Crystal	Symmetry	Method	Result	lab value
α-SnSe	Pnma	DFT (r2SCAN)	DOS effective mass of electrons m$_{de}$ 0.74 m₀; minimum directional electron effective mass 0.09 m₀; heaviest principal electron mass 0.46 m₀; energy separation to the next conduction band at the CBM 2.53 eV; valence-band DOS effective mass 0.60 m₀; hole effective mass in the lightest direction 0.17 m₀	hole mass = 0.35 m_e (photoemission)
3R-tungsten(IV) selenide	-	r2SCAN+D4	DOS effective mass of electrons m$_{de}$ 1.85 m₀; minimum interband spacing to the next-higher band over near-edge electron states 0.92 eV; minimum directional electron effective mass 0.51 m₀; heaviest principal electron mass 0.61 m₀; energy separation to the next conduction band at the CBM 1.10 eV; valence-band DOS effective mass 0.85 m₀	-
AgSeF$_{5}$	Fmm2	DFT (r2SCAN)	DOS effective mass of electrons m$_{de}$ 6.27 m₀; minimum directional electron effective mass 2.06 m₀; heaviest principal electron mass 7.47 m₀; energy separation to the next conduction band at the CBM 2.07 eV; hole density-of-states effective mass (r2SCAN) 3.37 m₀; hole effective mass in the lightest direction 1.19 m₀	-
LiSr$_{4}$B$_{3}$N$_{6}$	Im-3m	r2SCAN+rVV10	DOS effective mass of electrons m$_{de}$ 0.39 m₀; minimum directional electron effective mass 0.40 m₀; heaviest principal electron mass 0.40 m₀; energy separation to the next conduction band at the CBM 0.93 eV; valence-band DOS effective mass 1.76 m₀; hole effective mass in the lightest direction 0.89 m₀	-
TlBO$_{3}$	R-3c	DFT (r2SCAN)	DOS effective mass of electrons m$_{de}$ 0.37 m₀; minimum directional electron effective mass 0.29 m₀; heaviest principal electron mass 0.61 m₀; energy separation to the next conduction band at the CBM 3.45 eV; valence-band DOS effective mass 4.25 m₀; hole effective mass in the lightest direction 1.26 m₀	-
Zr2CoIrBi2	I-42d	r2SCAN+rVV10	DOS effective mass of electrons m$_{de}$ 2.24 m₀; minimum directional electron effective mass 1.02 m₀; heaviest principal electron mass 4.51 m₀; energy separation to the next conduction band at the CBM 0.13 eV; valence-band DOS effective mass 0.58 m₀; hole effective mass in the lightest direction 0.49 m₀	-
SbAs$_{3}$Te$_{6}$	P3m1	DFT (r2SCAN)	DOS effective mass of electrons m$_{de}$ 0.51 m₀; smallest principal electron effective mass from r2SCAN 0.10 m₀; m$_{e}$* (r2SCAN, heaviest direction) 0.17 m₀; energy separation to the next conduction band at the CBM 0.43 eV; valence-band DOS effective mass 0.83 m₀; hole effective mass in the lightest direction 0.35 m₀	-
Sr$_{2}$BiVO$_{6}$	Cmc2$_{1}$	DFT (r2SCAN)	DOS effective mass of electrons m$_{de}$ 21.19 m₀; minimum directional electron effective mass 6.18 m₀; heaviest principal electron mass 35.92 m₀; energy separation to the next conduction band at the CBM 0.04 eV; valence-band DOS effective mass 7.56 m₀; hole effective mass in the lightest direction 1.81 m₀	-
GeSe (germanium(II) selenide)	Pnma	r2SCAN+D4	DOS effective mass of electrons m$_{de}$ 0.57 m₀; minimum interband spacing to the next-higher band over near-edge electron states 1.04 eV; minimum directional electron effective mass 0.11 m₀; heaviest principal electron mass 1.57 m₀; energy separation to the next conduction band at the CBM 1.35 eV; valence-band DOS effective mass 1.00 m₀	-
CaSb2O6	P321	DFT (r2SCAN)	DOS effective mass of electrons m$_{de}$ 0.38 m₀; minimum directional electron effective mass 0.38 m₀; heaviest principal electron mass 0.41 m₀; energy separation to the next conduction band at the CBM 2.44 eV; valence-band DOS effective mass 15.93 m₀; hole effective mass in the lightest direction 6.19 m₀	-
AgInTeS	I212121	r2SCAN+rVV10	DOS effective mass of electrons m$_{de}$ 0.10 m₀; minimum directional electron effective mass 0.10 m₀; heaviest principal electron mass 0.13 m₀; energy separation to the next conduction band at the CBM 1.98 eV; valence-band DOS effective mass 1.69 m₀; hole effective mass in the lightest direction 0.90 m₀	-
Ag$_{2}$PtBr$_{6}$	P-31m	r2SCAN+rVV10	DOS effective mass of electrons m$_{de}$ 3.38 m₀; minimum directional electron effective mass 0.52 m₀; heaviest principal electron mass 1.41 m₀; energy separation to the next conduction band at the CBM 0.20 eV; valence-band DOS effective mass 1.27 m₀; hole effective mass in the lightest direction 0.73 m₀	-
rock-salt MgSe	Fm-3m	DFT (r2SCAN)	DOS effective mass of electrons m$_{de}$ 0.658 m₀; minimum directional electron effective mass 0.308 m₀; heaviest principal electron mass 0.308 m₀; energy separation to the next conduction band at the CBM 2.07 eV; valence-band DOS effective mass 3.611 m₀; hole effective mass in the lightest direction 0.826 m₀	-
NaGe$_{2}$H$_{2}$(OH)	P-3m1	r2SCAN+rVV10	DOS effective mass of electrons m$_{de}$ 0.26 m₀; minimum directional electron effective mass 0.07 m₀; heaviest principal electron mass 23.74 m₀; energy separation to the next conduction band at the CBM 0.23 eV; valence-band DOS effective mass 2.11 m₀; hole effective mass in the lightest direction 0.27 m₀	-
B8 baria	-	DFT (r2SCAN)	DOS effective mass of electrons m$_{de}$ 1.27 m₀; minimum directional electron effective mass 0.50 m₀; heaviest principal electron mass 0.63 m₀; energy separation to the next conduction band at the CBM 2.42 eV; valence-band DOS effective mass 2.84 m₀; hole effective mass in the lightest direction 0.74 m₀	BaO (phase not stated): electron mass = 0.86 m_e (500 to 700 K, polaron, Hall mobility)
SrSnS3	Pnma	r2SCAN+rVV10	DOS effective mass of electrons m$_{de}$ 1.26 m₀; minimum directional electron effective mass 0.32 m₀; heaviest principal electron mass 1.52 m₀; energy separation to the next conduction band at the CBM 0.24 eV; valence-band DOS effective mass 3.15 m₀; hole effective mass in the lightest direction 0.65 m₀	-
MnAl$_{2}$Te$_{4}$	I-4	r2SCAN+rVV10	DOS effective mass of electrons m$_{de}$ 1.21 m₀; minimum directional electron effective mass 1.38 m₀; heaviest principal electron mass 1.77 m₀; energy separation to the next conduction band at the CBM 0.08 eV; valence-band DOS effective mass 2.28 m₀; hole effective mass in the lightest direction 1.27 m₀	-
LiHf2N3	Cmcm	DFT (r2SCAN)	DOS effective mass of electrons m$_{de}$ 1.047 m₀; minimum directional electron effective mass 0.23 m₀; energy separation to the next conduction band at the CBM 1.74 eV; valence-band DOS effective mass 2.22 m₀; hole effective mass in the lightest direction 0.178 m₀; splitting between the top two valence bands at the VBM 0.83 eV	-